Computed values

| Formula | Symmetry | System | lab value | Functional | Remark | Result |
|---|---|---|---|---|---|---|
| Al6P2As3Sb | Cm | (010) slab, film thickness 18.2 Å | - | DFT-PBE | - | EA 3.8 eV |
| ordered Mg0.5Cd0.25Zn0.25O | P3m1 | (11-20) slab, film thickness 8.3 Å | - | DFT-HSE06 | - | theoretical direct gap Eg,dir 3.063 eV |
| LuY2LaO6 | Pm | Va_O^0 (next to 2 La and 2 Y), simulation box of 30 atoms | - | DFT-PBEsol | - | theoretical largest energy gap near the Fermi level 2.821 eV; theoretical ε(lowest unoccupied) − ε(highest occupied) 0.652 eV |
| Sc2AlN3 | P-3m1 | Si substituting for Al, 1 in 4 | - | DFT-PBEsol | - | lattice parameter along the a axis 3.053 Å; c-axis lattice parameter 7.501 Å; ⟨dNN⟩ (dopant site, 6-fold coordination) 2.016 Å; volumetric strain based on volume per atom -1.431 % |
| w-BN | P63mc | (10-10) surface, 4.4 Å film | BN (cubic, F-43m): electron affinity -0.3 eV | vdW-DF2 | - | EA 1.2 eV |
| ScBi2SbSe2Te4 | - | 2D form | - | DFT-r2SCAN | doubtful | EA 4.6 eV |
| Ti4PdPt3SnSi3 | R3m | - | - | DFT-r2SCAN | - | ρ 8.573 g cm⁻³; average nearest-neighbor distance 2.543 Å; lattice parameter along the a axis 8.418 Å; c-axis lattice parameter 10.29 Å; average distance d_avg from Sn to the 4 nearest atoms 2.659 Å; average distance d_avg from Si to the 4 nearest atoms 2.549 Å |
| ordered In0.2Al0.8 | I4/mmm | In_i^0, 25-atom simulation cell, In-rich chemical potentials | - | DFT-PBE | - | formation enthalpy 1.9 eV |
| Zn2SnGeO6 | R3 | - | - | MACE-MPA-0 (machine-learned potential) | - | Debye temperature ΘD from the average sound velocity 383.4 K |
| Bi3NiPt2Lu3 | Imm2 | (010) slab, film thickness 13.7 Å | - | DFT-PBEsol | - | theoretical band gap 0.0 eV |
| WNbS3Se | P3m1 | S_W^0, simulation box of 24 atoms | - | PBE+D3(BJ) | doubtful | density of states N(E) averaged over approximately EF ± 0.4 eV 0.540 states/eV per atom |
| AlN | - | (110) surface slab, thickness ≈ 9 Å, Ga substituted for the outermost Al | - | PBE0@PBE | - | ionization energy 5.8 eV |
| t-HfO2 | - | (100) slab, film thickness 10.8 Å | bulk HfO2 (phase not stated): smallest direct gap 5.9 eV | HSE06@PBE | - | theoretical direct gap Eg,dir 5.533 eV |
| Ti2SiGe | Pmn21 | (100) surface, 3.7 Å film | - | DFT (LDA) | doubtful: it includes the strain energy of another functional's geometry | surface energy 2.1 J/m² |
| MnTe2 | Pa-3 | - | ordered moment 4.28 μB (for Mn, at 4 K) | DFT (LDA) | - | density of states N(E) averaged over approximately EF ± 0.4 eV 0.913 states/eV per atom; spin polarization near EF -81.93 %; largest atomic spin magnetic moment 1.093 μB |
| Hf4C3N | Pm-3m | Y_Hf (next to 4 C and 2 N), 12.5% Y doping | - | DFT-PBEsol | - | density of states N(E) averaged over approximately EF ± 0.4 eV 0.159 states/eV per atom |
| CoIrNi2Si8 | C2/m | - | - | PET-OMat-S (machine-learned potential) | - | enthalpy of formation -0.4 eV/atom |
| cotunnite-type BaH2 | - | (100) slab, film thickness 13.3 Å | - | SCAN | - | ionization energy 5.0 eV |
| GeSi2N4 | Pm | Va_N^0 (site 6 of 8), vs. pure elements, 28 atoms/cell | - | DFT-PBEsol | doubtful | formation enthalpy 5.7 eV |
| ordered GaTe0.5Se0.25S0.25 | P3m1 | - | - | PBE+D3(BJ) | - | lattice parameter along the a axis 3.904 Å; c-axis lattice parameter 16.11 Å |
| PtSTe | P3m1 | (11-20) slab, film thickness 5.8 Å | - | DFT-PBEsol | - | work function Φ 5.1 eV |
| ordered Sn0.125Si0.375Ge0.5 | P-43m | - | - | GFN1-xTB (tight binding) | - | mean atomic volume 24 A^3/atom |
| SrZrO3 | Pnma | (001) surface, 8.6 Å film | - | DFT-PBE | - | ionization energy 5.4 eV |
| AlCo4Ti | F-43m | Va_Al^0, vs. pure elements, 24 atoms/cell | - | DFT-PBEsol | doubtful: the cells may be in different spin or electronic states, so their differences needn't come from the stated change | formation enthalpy 3.3 eV |